First-principles data

Ba2Pd3 (Cmcm) / DFT (r2SCAN) / magnetization M 0.00 μB per atom
Ag8Hf4SbO4(PO4)7 (P1) / r²SCANh / calculated Eg 2.96 eV
Cu2CdSiTe2Se2 (Fmm2) / r²SCAN+rVV10 / density 5.70 g/cc / energy relative to the most stable decomposition products 31 meV/atom / cohesion energy 3.40 eV atom⁻¹
SrPrInO4 (P212121) / hybrid DFT (HSE06) (remark: 4f levels left out) / calculated smallest direct band-gap energy Eg,dir 4.26 eV / calculated SOC-corrected band gap 4.26 eV
Co4SnSb12 (Im-3) / DFT (r2SCAN) / formation energy per atom -0.05 eV atom⁻¹
K2Zn2O3 (P21/c) / an optimally tuned hybrid with spin-orbit coupling / calculated Eg 4.12 eV
Ca4Sb2Te (I-42d) / DFT (r2SCAN) / V/N 30.4 Å3/atom
sulvanite-type Cu3NbSe4 / hybrid DFT (HSE06) / calculated smallest direct band-gap energy Eg,dir 2.74 eV; vs experimental value: smallest direct gap 2.45 eV (powder, optical absorption)
Mg2CdSe3 (Cc), start: r²SCAN / G₀W₀@r²SCAN / smallest direct energy gap from single-shot GW with r²SCAN orbitals and eigenvalues 3.55 eV / r2SCAN-based G0W0 direct–fundamental gap difference 0.00 eV
Zn4TeSe3 (R3m), neutral Se vacancy, Se-rich / r²SCAN+rVV10 / defect formation enthalpy ΔHf 3.88 eV
Cu24SbP7Se16S16 (Cm), carriers: electrons / HSE06 without spin-orbit coupling, over all directions / effective mass of electrons 1.34 m₀
TlIn2I3 (P21/m) / hybrid DFT (HSE06) / calculated smallest direct band-gap energy Eg,dir 2.03 eV
In4Te3 (Pnnm), (101) surface / r²SCAN+rVV10 / γ_surf 0.43 J/m^2
cubic Laves phase UIr2 / DFT (r2SCAN) / formation energy per atom -0.68 eV atom⁻¹
Pr3Ir4Si4 (Immm) / DFT (r2SCAN) (remark: 4f moments left out) / magnetization M 0.00 μB per atom
(312)-oriented Ni2B surface (I4/mcm), spin-restricted / RPBE / electron work function 4.89 eV
In16SnGe7Te32 (I-4) / HSEsol / V/N 35.3 Å3/atom
HT-LiCoO2 / DFT (r2SCAN) / density 5.12 g/cc / cohesion energy 4.75 eV atom⁻¹; vs experimental value: density 5.1 g/cm³ (α-NaFeO2 type, theoretical (X-ray) density)
(001)-oriented Ta4Mo3Fe surface (Pmmm) / DFT (r2SCAN) / hydrogen adsorption energy calculated with the r²SCAN functional -0.98 eV / chlorine adsorption energy calculated with the r²SCAN functional -2.41 eV / r²SCAN adsorption energy difference ΔE_H* − ΔE_Cl* 1.44 eV
TiV5C6 (C2/m) / DFT (r2SCAN) / shear modulus G 221 GPa / Young's modulus (Y) 535 GPa
CdSc2O4 (Fd-3m) / r²SCAN+rVV10 / elongation of the Wulff shape 1 / flatness of the Wulff polyhedron 1 / surface area fraction of the dominant form on the equilibrium crystal shape 50 % / ⟨γ⟩_Wulff 1.58 J/m^2 / formation energy of a 5 nm nanoparticle -2.996 eV atom⁻¹ / Wadell sphericity of the Wulff polyhedron 0.936
TmMgGa (P-62m) / DFT (r2SCAN) / V/N 21.6 Å3/atom; vs experimental value: volume 21.75 Å³/atom (diffraction)
Hf2Ti3Ga4 (P21/c) / DFT (r2SCAN) / formation energy per atom -0.56 eV atom⁻¹
ZnBe2Se3 (Cc), Be-site Cu / r²SCAN, against HSE06's band edges / deepest defect level measured from the nearest band edge 1.41 eV / Cu acceptor ionization energy 1.41 eV
Sr2CuTeO6 (I4/m) / DFT (r2SCAN) / compression modulus 133 GPa
MgV2O5 (Cmcm), double counting: following, kelvin: 600 / r²SCAN+DMFT at 600 K, paramagnetic / largest screened local moment along one axis from paramagnetic DMFT 1.00 μB / largest single-axis instantaneous local moment from dynamical mean-field theory 1.57 μB
CaGeO3 (C2/c) / DFT (r2SCAN) / optical permittivity ε_opt 3.01 / frequency of the lowest-lying optic mode at the zone centre 50 1/cm / ω_max(Γ) with LO–TO splitting 915 1/cm
SrCaMnO4 (I4mm), neutral O vacancy / DFT (r2SCAN) / change in net magnetic moment per vacancy 0.00 μB
(010)-oriented Cu2GeSe3 surface (Cc) / RPBE / Ead of H using RPBE -0.10 eV
SrAlTaO5 (C2/c) / DFT (r2SCAN) / density 5.87 g/cc / energy relative to the most stable decomposition products 9 meV/atom / cohesion energy 6.76 eV atom⁻¹
MgV5O10 (P1) / r²SCAN+U+rVV10 / calculated Eg 0.59 eV
Ti4N3 (C2/m) / DFT (r2SCAN) / compression modulus 233 GPa